Computed values

formula, space group, system, expt., theory, remark, result
BiGaO2S, P4mm, -, -, LDA, -, average volume per atom 15.9 Å³/atom
Ga2Al3P5, Cm, +1.5% uniaxial strain along [100], -, PBEsol, -, median photon energy of the optical transitions 4.509 eV; strain energy Es 1.995 meV per atom; σ_uniaxial (tensile > 0) 2.156 GPa
monoclinic Al3In2As2Sb3, "Cm, No. 8", -, -, r2SCAN+D3(BJ), doubtful: it includes the strain energy of another functional's geometry, E_f -0.31 eV atom⁻¹
orthorhombic Zr2Cu3Ga intermetallic, "Fmmm, No. 69", -, -, r2SCAN, doubtful, average DOS within approximately ±0.4 eV of the Fermi level 0.668 states/eV per atom
orthorhombic CCdTS, "Ama2, No. 40", -, "Cu2CdSnS4 (tetragonal, I-42m): density 4.75 g/cm³", r2SCAN, -, crystallographic density Dx 4.723 g cm⁻³; ⟨dNN⟩ 2.333 Å; a-axis length 7.868 Å; lattice parameter b 7.858 Å; lattice parameter c 11.06 Å
MgZrPdZn, F-43m, -, -, HSE06, -, E_f -0.55 eV atom⁻¹
hexagonal zinc telluride, "P6_3mc, No. 186", -, ZnTe (F-43m): volume 28.22 Å³/atom (diffraction), AM05, -, average volume per atom 28.2 Å³/atom
rhombohedral BaP2HfO6, "R-3, No. 148", -, -, PBEsol, -, static k value 14.7